Calculated properties

Q: What does optB88-vdW give for perovskite calcium manganese oxide (Pnma) (remark: not the ground state)?
A: The calculated max. energy gap near EF is 0.553 eV and the calculated energy gap between occupied and unoccupied states is 0.553 eV.
Experimentally, it has a band gap of 1.55 eV (onset of optical conductivity).

Q: What does MS2 give for a neutral O vacancy (V_{O}) in RbLi6BiO6 (R-3m) (28-atom supercell)?
A: The calculated max. energy gap near EF is 1.185 eV and the calculated energy gap between occupied and unoccupied states is 0.873 eV.

Q: What does revTPSS give for ordered Si0.3Ge0.7 (R3m)?
A: The calculated max. energy gap near EF is 0.559 eV and the calculated energy gap between occupied and unoccupied states is 0.559 eV.

Task: estimate the LDA result for SnSi6Ge7 (R3).
Answer: calculated max. energy gap near EF 0.548 eV and calculated energy gap between occupied and unoccupied states 0.548 eV